crystal  symmetry  case  theory  remark  result  lab value
monoclinic lanthanum yttrium lutetium oxide (LaY2LuO6)  Pm, #6  shear strain of +4.5% between the [001] and [010] directions  DFT-PBEsol  -  hole eff. mass (directional harmonic avg.) 1.074 m0; E_strain 4.487 meV per atom; stress in shear 2.324 GPa  -
rhombohedral MoS2  -  -1% (0001) biaxial strain  DFT-r2SCAN  -  hole eff. mass (directional harmonic avg.) 0.695 m0  unstrained MoS2 (2H, P63/mmc): hole mass 0.8 m_e (in the basal plane, 20 K, ARPES)
hexagonal B5GaN6  P-62m, #189  -2.4% biaxial strain parallel to (11-20), zero out-of-plane strain  rev-vdW-DF2  -  hole eff. mass (directional harmonic avg.) 0.949 m0; E_strain 14.81 meV per atom; average in-plane normal stress (+ tensile, − compressive) -10.44 GPa  -
Li2BiNbO6  R-3  -  DFT-PBE  -  hole eff. mass (directional harmonic avg.) 2.269 m0  -
orthorhombic Cl2F2Ti  Cmmm, #65  -1% (010) biaxial strain  rev-vdW-DF2  doubtful  hole eff. mass (directional harmonic avg.) 1.485 m0  -
orthorhombic strontium lead zirconium oxide (SrPbZr2O6)  Pmm2, #25  -  DFT (LDA)  doubtful  hole eff. mass (directional harmonic avg.) 1.826 m0  -
tetragonal barium oxide (BaO)  P4/nmm, #129  at the lattice parameters of PbO  DFT (LDA)  -  hole eff. mass (directional harmonic avg.) 1.471 m0  -
monoclinic Bi3SbSe3Te3  Pm, #6  -  PBE+D3(BJ)  -  hole eff. mass (directional harmonic avg.) 0.097 m0  -
tetragonal BaO6ScSrTa  P4/nmm, #129  -  DFT-PBE  doubtful  hole eff. mass (directional harmonic avg.) 1.281 m0  -
orthorhombic Al2BN3  Immm, #71  -  DFT-r2SCAN  -  hole eff. mass (directional harmonic avg.) 0.572 m0  -
monoclinic yttrium scandium indium nitride (Y3Sc2InN6)  Cm, #8  shear strain of +3% between the [100] and [010] directions  DFT-PBEsol  -  hole eff. mass (directional harmonic avg.) 0.686 m0; E_strain 3.855 meV per atom; stress in shear 3.182 GPa  -
orthorhombic tin oxide (SnO)  Cmc21, #36  at 6 gigapascals  DFT (LDA)  doubtful  hole eff. mass (directional harmonic avg.) 0.840 m0  -
Zn5S3Se2  Cm  -  DFT (LDA)  -  hole eff. mass (directional harmonic avg.) 0.275 m0  -
rhombohedral AgLiNbO6Ta  R3, #146  uniaxial strain ∥ [1-100]: +2%  PW91  doubtful  hole eff. mass (directional harmonic avg.) 1.805 m0  -
rhombohedral ordered Hg0.5Zn0.5SnO3  R3, #146  +2.4% (0001) biaxial strain  optB88-vdW  doubtful: the gap is so narrow that the bands may be inverted  hole eff. mass (directional harmonic avg.) 3.350 m0  -
hexagonal BrCl2Tl3  P-6m2, #187  -  GLLB-SC  -  hole eff. mass (directional harmonic avg.) 0.534 m0  -